Q: What does HISS give for AuAl in #11 (uniaxial [001] strain of +0.5%)?
A: The calculated band gap is 0.00 eV.
In the lab, unstrained AuAl (monoclinic B31, P21/m) shows a band gap of 0 eV (metallic, no gap).

Q: What does GAM give for GaBiSe2 in #166 (using the GaBiTe2 cell parameters)?
A: The calculated band gap is 0.43 eV.

Q: What does rev-vdW-DF2 give for PtSn2V2S10 in P-3m1?
A: The calculated band gap is 0.00 eV.

Q: What does r2SCAN+rVV10 give for C2H5N7O4 in #14 (P = 0.5 GPa)?
A: The calculated band gap is 2.48 eV.

Q: What does M08-SO give for ordered Mg0.5Cd0.25Zn0.25Te in #121?
A: The calculated band gap is 3.61 eV.

Q: What does r2SCANh give for ordered Mg0.5Hg0.5S in #8?
A: The calculated band gap is 2.05 eV.

Task: estimate the PBE0 result for HfV2WO10 in #75 (P = 10 GPa).
Answer: calculated band gap 3.19 eV

Q: What does GLLB-SC give for yttrium pyrosilicate in #11 (biaxially strained by +2% in the (001) plane, cell otherwise fixed)?
A: The calculated band gap is 9.06 eV.

Q: What does LDA give for C10H8Br2Cl2N2Pd in #2?
A: The calculated band gap is 2.40 eV.

Q: What does PBEsol give for Hf6CrSn2 in P-62m?
A: The calculated band gap is 0.00 eV.

Task: estimate the HSE06+D3 result for tungsten disulfide in #187 (P = 0.5 GPa).
Answer: calculated band gap 1.70 eV
Experiment gives WS2 (P-6m2) an optical gap of 1.98 eV (film, 1 layer, 300 K, photoluminescence).

Task: estimate the rMS-RPBEl result for Sc3Ni in #63.
Answer: calculated band gap 0.00 eV

Task: estimate the MS0 result for Ca4H6BrCl in #12 (uniaxial [010] strain of -1.5%).
Answer: calculated band gap 2.49 eV

Q: What does vdW-DF-cx give for Ga2BPAs2 in #44 (+3% equibiaxial strain in (001))?
A: The calculated band gap is 0.25 eV.

Task: estimate the r2SCAN result for PNO2F6 in #12.
Answer: calculated band gap 3.97 eV

Q: What does HSE06 give for BeMnTe2 in #122 (using the BeZnTe2 cell parameters)?
A: The calculated band gap is 1.53 eV.